Calculated properties

compound & space group & system & experiment & method & remark & result \\
\hline
orthorhombic WNi₂ & Cmcm & - & - & SevenNet-0 (machine-learned potential) & - & mean atomic volume 12.5 Å³ per atom \\
Cr3Co & Pm-3n & - & - & PBEsol+DMFT & - & largest lasting magnetic moment of any d shell in the paramagnetic regime 0.362 μ_B; maximum instantaneous local moment of a d shell 2.012 μ_B; mass enhancement m*/m 1.486 \\
orthorhombic CsAuSe & Cmcm & - & volume 35.34 Å³/atom (diffraction) & r2SCAN & - & mean atomic volume 36.9 Å³ per atom \\
tetragonal RuSi₂ & P4/mmm & - & RuSi2 (phase not stated): formation enthalpy -16 kcal/mol (298 K) & r2SCAN & - & formation enthalpy -0.40 eV atom⁻¹ \\
trigonal Sc₂BiSb & P3m1 & (2,2) superlattice & - & MACE-MPA-0 (machine-learned potential) & - & Hill-averaged shear modulus G_H 36.68 GPa; Hill Young's modulus E_H 91.76 GPa; max. Γ phonon freq. (computed cell) 230.1 cm^-1; Hill-averaged Poisson ratio 0.251; v_L (polycrystal) 4.102 km/s; S-wave velocity of the polycrystalline material 2.366 km/s \\
hexagonal Au₂InSn & P-6m2 & (3,3) superlattice & - & r2SCAN+D3(BJ)-ATM & - & calculated VBM–CBM gap 0.00 eV \\
PbZnSbF & P4/nmm & - & - & vdW-DF-C09 & - & formation enthalpy -0.90 eV atom⁻¹ \\
SnGeTe₂ & - & ultrathin sheet, parallel bilayer, Sn-on-Te stacking & - & vdW-DF2 & doubtful & E_vac − E_CBM 4.72 eV \\
trigonal Zr₂Mn₂GaGeC₂ & P3m1 & (2,2) superlattice & - & r2SCAN & doubtful & formation enthalpy -0.40 eV atom⁻¹ \\
MnNi4Cu3 & P4/mmm & - & - & PET-OMat-S (machine-learned potential) & - & bulk modulus B 126 GPa \\
orthorhombic ScTaIr₂Sb₂ & Pmn2₁ & - & - & vdW-DF-C09 & doubtful: it includes the strain energy of another functional's geometry & formation enthalpy -0.66 eV atom⁻¹ \\
tetragonal TaTi & P4/nmm & (2,2) superlattice & - & r2SCAN & - & mean atomic volume 17.7 Å³ per atom \\
Mg2SiAl2 & P2/m & - & - & PET-OMAD-S (machine-learned potential) & - & mean atomic volume 17.7 Å³ per atom \\
rhombohedral RbCsKCu₃P₂ & R-3m & (2,2) superlattice & - & PBEsol & - & bulk modulus B 26 GPa \\
tetragonal LaYCo₂Bi₄ & P4/nmm & (2,2) superlattice & - & PBEsol & - & formation enthalpy -0.44 eV atom⁻¹ \\
triclinic Pb₂Si₅Ge₅ & P-1 & (2,2) superlattice & - & r2SCAN-L & doubtful: it includes the strain energy of another functional's geometry & formation enthalpy 0.19 eV atom⁻¹ \\
trigonal GdLuO₃ & P3m1 & (1,1) superlattice & - & MVS & - & net spin moment 1.40 Bohr magnetons per atom \\
cubic Rb₂InCuCl₆ & Fm-3m & - & - & PBEsol & - & formation enthalpy -1.39 eV atom⁻¹ \\
orthorhombic Pb₄Cd₂Se₃S₃ & Pmmn & (2,2) superlattice & - & LC-ωPBE+SOC & - & calculated VBM–CBM gap 4.67 eV \\
tetragonal U₂BiSbTe₂ & P-4m2 & (1,1) superlattice & - & PBEsol & - & mean atomic volume 27.4 Å³ per atom \\
cubic ScAgCuGa & F-43m & - & - & PET-MAD-S 1.6 (machine-learned potential) & - & bulk modulus B 98 GPa \\
tetragonal CuBSeS & P-4 & (2,2) superlattice & - & HSE06 & - & calculated VBM–CBM gap 2.59 eV \\
monoclinic Rb₂Al₂BiAsH₂ & Pm & (3,3) superlattice & - & HSE06 & - & mean atomic volume 26.1 Å³ per atom \\
Ni₂AsSe₂ & - & ultrathin sheet, bilayer, parallel stacking, Se over Se & - & r2SCAN+D3(BJ) & - & a-axis lattice constant 3.564 Å; ⟨d_NN⟩ 2.372 Å; distance between the outermost atomic planes 13.11 Å; distance between the centres of the two layers 8.262 Å \\
monoclinic HfTiO & P2/c & (2,2) superlattice & - & PBEsol & - & formation enthalpy -1.83 eV atom⁻¹ \\
trigonal AgAuAl₂S₄ & P3m1 & (1,1) superlattice & - & HSE06 & - & mean atomic volume 18.3 Å³ per atom \\
PbZnSe₂ & - & ultrathin sheet, bilayer, 180° twist, Se on top of Se & - & r2SCAN+rVV10 & doubtful & work function 2.61 eV \\
cubic NiGe₂ & Fm-3m & - & - & r2SCAN & - & mean atomic volume 15.3 Å³ per atom \\
Cd2Hg2SeTe3 & P3m1 & 2 + 2 superlattice & - & SevenNet-l3i5+D3(BJ) (machine-learned potential) & - & bulk modulus B 39 GPa \\
orthorhombic Pt₂Rh₂CuAl₃ & Pmmm & (1,1) superlattice & - & PBEsol & - & formation enthalpy -0.84 eV atom⁻¹ \\
LuScH2Br4 & P-3m1 & 2 + 2 superlattice & - & HSEsol & - & calculated VBM–CBM gap 3.60 eV \\
monoclinic In₂Se₂TeS & Cm & (1,1) superlattice & - & PBEsol & - & mean atomic volume 26.2 Å³ per atom \\